First-principles data

Task: estimate the HSE06 hybrid DFT result for O7PbSi2Zr (C2).
Answer: mass per unit volume 5.388 g/cm^3, mean nearest-neighbour distance 1.736 Å, lattice constant a 7.061 Å, b lattice parameter 8.817 Å, c-axis length 4.695 Å and lattice angle β of the conventional cell 100.3 degrees

Task: estimate the HSE06 hybrid DFT result for potassium vanadium nitride (KVN2) (Fd-3m).
Answer: theoretical E_gap 1.3 eV

Q: What does DFT (PBEsol) give for intermetallic Fe2Co3Cu3 (P-4m2) (under uniaxial strain of +1% in the [110] direction)?
A: The net magnetization is 1.3 μB per atom.

Q: What does HSE06 hybrid DFT give for Cu2ZnGeS4 (Pmn21) (at 12 GPa)?
A: The lattice constant a is 7.123 Å, the b lattice parameter is 6.241 Å, the c-axis length is 5.980 Å, the mass per unit volume is 4.914 g/cm^3, the mean nearest-neighbour distance is 2.184 Å and the ⟨d⟩ from the Zn site to its 4 NNs is 2.260 Å.
Experiment gives Cu2ZnGeS4 (orthorhombic wurtz-stannite, Pmn21) at ambient pressure a density of 4.37 g/cm³ (observed). Experiment gives Cu2ZnGeS4 (Pmn21) a = 7.509, b = 6.479, c = 6.192 Å (powder, on the paper's own axes).

Q: What does rev-vdW-DF2 give for Br4Cl2Ge3 (P-3m1) (remark: doubtful)?
A: The harmonic average of the effective mass of holes over crystal directions is 3.807 m_e.

Task: estimate the HSE06 hybrid DFT result for X2-scandium monosilicate (+1.5% isotropic strain within the (001) plane).
Answer: theoretical smallest valence-to-conduction band gap at the same k-point 6.264 eV

Task: estimate the DFT-LDA result for indium tungsten oxide (In2WO6) (I-42m).
Answer: harmonic average of the effective mass of holes over crystal directions 1.512 m_e, G_VRH 47.12 GPa, Young's modulus E in the Hill approximation 128.8 GPa, C11 193.8 GPa and C12 155.3 GPa

Task: estimate the optB86b-vdW result for intermetallic TiCo7 (Fm-3m) (remark: doubtful).
Answer: net magnetization 1.1 μB per atom